Calculated properties

## InAlO3 in R3c, rhombohedral
SCAN results
electron effective mass: 0.31 m_e

## rutile cobalt(II) fluoride
PBEsol results
volume: 11.4 Å³/atom
observed: volume = 11.68 Å³/atom (293 K, diffraction)

## ordered SrHf0.5Ti0.5O3 in I4/m, tetragonal, (001) biaxial strain, ε = +3.6%
PBEsol results
mean in-plane stress, positive in tension: 10.25 GPa

## L12 Fe3Ga in Pm-3m
r2SCAN results
density of states within about 0.2 eV of the Fermi level: 0.389 states/eV per atom
mean Fermi velocity: 3.622 10⁵ m/s
spin polarisation near the Fermi level: -41.77 %
largest spin moment on one atom: 2.597 μB
observed: Fe3Ga (Fm-3m): ordered moment = 1.7 μB (for Fe)

## VTa3O10 in Pm, monoclinic
LDA results
shortest distance from V to its first shell of neighbours: 1.670 Å
longest distance from V to its first shell of neighbours: 1.930 Å

## NiRuZrSi2 in I-4m2, tetragonal
PET-OMat-S (machine-learned potential) results
lowest optical phonon at the zone centre (negative if imaginary): 123.5 cm⁻¹

## Al2GaInSc8N12 in P-1, triclinic, (001) biaxial strain, ε = -3%
PET-OMat-S (machine-learned potential) results
energy relative to the unstrained cell: 30.57 meV/atom
mean in-plane stress, positive in tension: -15.51 GPa

## iridium oxide (IrO2) in Pa-3, cubic, (111) biaxial strain, ε = +2%
PW91 results
remark: doubtful
density of states within about 0.4 eV of the Fermi level: 0.641 states/eV per atom

## Au3CsSe2 in P-3m1, trigonal, (10-10) biaxial strain, ε = -2.25%
MACE-MPA-0+D3(BJ) (machine-learned potential) results
energy relative to the unstrained cell: 2.249 meV/atom
mean in-plane stress, positive in tension: -0.508 GPa

## PbZrO3 in Amm2, +3% biaxial strain in the (001) plane
PBEsol results
computed band gap: 2.59 eV

## Fe2Ni in I4/mmm, +1.6% biaxial strain in the (001) plane
PBE results
strain normal to the (001) plane: -1.474 %

## zinc-blende gallium nitride, (110) in-plane biaxial strain of +2.4%, no out-of-plane cell relaxation
GFN1-xTB (tight binding) results
lowest optical phonon at the zone centre (negative if imaginary): 374.3 cm⁻¹